DFT results

Within r²SCAN, AgAlTe$_{2}$ in No. 122 is found to have an average volume per atom of 30.7 Å³ per atom. Measurements on it find a volume of 29.31 Å³/atom (diffraction).
CS$_{2}$ in No. 136 was studied in MACE-MPA-0+D3(BJ) (machine-learned potential) (remark: doubtful: it relaxed to a cell whose proportions differ from the given one's by over 8%), where its average volume per atom equals 27.9 Å³ per atom.
Pb$_{2}$S$_{3}$ in No. 148 was studied in vdW-DF-C09, where its average volume per atom equals 26.8 Å³ per atom.
Within PET-OMat-S (machine-learned potential), VPd6Au2 in C2/m is found to have an average volume per atom of 15.6 Å³ per atom.
Mn$_{6}$CN$_{2}$ in No. 162 (at 15 GPa) was studied in PBEsol, where its average volume per atom equals 8.8 Å³ per atom.
Within r²SCAN, rutile NiF2 in P42/mnm (remark: not the ground state) is found to have an average volume per atom of 11.1 Å³ per atom. In experiments on it, the volume is 11.11 Å³/atom (diffraction).
In$_{3}$Al$_{2}$Sb$_{2}$As$_{3}$ in No. 44 was studied in r²SCAN, where its average volume per atom equals 28.6 Å³ per atom.
NbWMoS$_{6}$ in No. 8 was studied in rVV10, where its average volume per atom equals 18.9 Å³ per atom.